* NaBa3Eu3Si6O20 (space group Ama2): HSE06 theoretical direct gap Eg^dir 3.50 eV
* TmTl2NaF6 (space group C2/m): HSE06 (remark: 4f levels left out) theoretical direct gap Eg^dir 5.56 eV, theoretical E_gap with SO coupling 5.37 eV, theoretical smallest direct gap including spin–orbit coupling (SOC) 5.37 eV
* cobalt difluoride (CoF2) (space group Fm-3m): r²SCAN+U VB1–VB2 splitting in the spin channel of the VBM 0.00 eV
* SnTiBa2O6 (space group Fm-3m): r2SCAN elastic constant C11 299 GPa, elastic constant C12 104 GPa, elastic constant C44 116 GPa
* Ni12Mn3Si (space group P4/mmm): r2SCAN atomic volume 11 Å³ per atom
* CuAg2 (space group I4/mmm): r2SCAN Fermi-level DOS projected onto Cu 3d orbitals (per eV per Cu atom) 0.088, Fermi-level DOS projected onto Ag 4d orbitals (per eV per Ag atom) 0.041
* W2AgCaO8 (space group P-1): r2SCAN ∂Eg/∂p 9.7 meV/GPa, theoretical band gap volume deformation potential -0.63 eV, theoretical hydrostatic deformation potential of the lowest direct gap (dE/d ln V) -0.29 eV, d(log moment)/d(log volume) -0.06, bulk modulus −V(∂P/∂V) 65.1 GPa
* IrYbO3 (space group Cmcm): HSE06 theoretical band gap 1.8 eV
* Pu3FeK2O12 (space group C2/m): r2SCAN electron band mass 6.20 m_0
* SrAmO4 (space group Pbcm): r2SCAN effective valence band density of states (300 K) 9.7e+19 cm⁻³, VB1–VB2 splitting in the spin channel of the VBM 0.00 eV, absolute energy difference between the majority- and minority-spin VBMs 1.08 eV
* Zn2Rh3Ta (space group Cmmm): r2SCAN 450 nm reflectance 49 %, 550 nm reflectance 47 %, 633 nm reflectance 49 %, 650 nm reflectance 49 %
* Pd9YSr2 (space group R-3m): r2SCAN EFG Vzz (Sr) 0.04 ×10²¹ V/m², EFG Vzz (Y) 9.06 ×10²¹ V/m², EFG asymmetry parameter η at the Y site 0.00
* MnCu2YSr2O7 (space group Ima2): r²SCAN+U B/G ratio 1.96, compressional wave velocity 6.22 km/s, vt 3.43 km/s, Debye sound velocity vD 3.82 km/s, Debye characteristic temperature 485 K, minimal lattice thermal conductivity (k_min) 1.3 W/(m·K)
* AgCuLa2 (space group Amm2): r2SCAN N(EF) 0.84 per eV per atom
* NiFe3Mo6N2 (space group P2_1): r2SCAN plasma frequency 1.36 eV, rms band velocity at the Fermi level 1.31 ×10⁵ m/s, ρλ 39.7 ×10⁻¹⁶ Ω m², ωp,min 1.35 eV, largest principal plasma frequency 1.37 eV, electrical resistivity times electron mean free path (ρ·λ) for transport along the best axis 38.4 ×10⁻¹⁶ Ω m²
* vacancy-ordered double perovskite potassium bromoplatinate: r²SCAN+rVV10 elastic constant C11 28.7 GPa, elastic constant C12 15.6 GPa, elastic constant C44 12.6 GPa [measured: C11 21.6 GPa (Brillouin scattering / ultrasonics), C12 12 GPa (Brillouin scattering / ultrasonics), C44 8.5 GPa (Brillouin scattering / ultrasonics)]
* MoCa2K3O6 (space group C2/m): r²SCAN+U magnetization M 0.0 μB/atom
* YbC6 (space group P6_3/mmc): r2SCAN light transmittance τv of a 10 nm layer 62 %, spectral extent of optical hyperbolicity 0.00 eV, mean imaginary dielectric constant ε₂ due to interband transitions at wavelengths of 800 to 2500 nm 17
* AlCo2La2 (space group C2/c): r2SCAN plasma frequency 1.78 eV, rms band velocity at the Fermi level 1.93 ×10⁵ m/s, ρλ 32.5 ×10⁻¹⁶ Ω m², ωp,min 1.59 eV, largest principal plasma frequency 1.98 eV, electrical resistivity times electron mean free path (ρ·λ) for transport along the best axis 26.6 ×10⁻¹⁶ Ω m²
* Ru2CaP2 (space group I4/mmm): r2SCAN CIE L* 73, a* coordinate in CIELAB color space -2, CIELAB yellow-blue coordinate b* 1, chroma (C*ab) 2
* copper(I) tetrathiomolybdate (Cu2MoS4) (space group P-42m): r2SCAN electronic band gap at the r2SCAN level without SOC 1.17 eV
* Pd2NiSb2 (space group Ibam): r2SCAN imaginary part of the dielectric constant due to interband transitions at 0.5 eV 50, imaginary part of the dielectric constant due to interband transitions at 0.75 eV 41, imaginary part of the dielectric constant due to interband transitions at 1 eV 39, imaginary part of the dielectric constant due to interband transitions at 1.25 eV 38, imaginary part of the dielectric constant due to interband transitions at 1.5 eV 31, imaginary part of the dielectric constant due to interband transitions at 2 eV 23
* Pa2BaF11 (space group Ibam): r2SCAN average Bader volume of Ba 24.5 Å³, average Bader volume of Pa 16.3 Å³, average Bader volume of F 16.8 Å³
* ZnRh3La2Sb4 (space group P-4m2): r2SCAN unscreened free-carrier plasma energy ħω_p 3.93 eV, unscreened plasma energy (minimum over polarisation directions) 2.56 eV, lowest plasmon frequency 14.85 eV, solar-weighted absorptance of an optically thick sample 48 %, light transmittance τv of a 10 nm layer 31 %, spectral extent of optical hyperbolicity 0.00 eV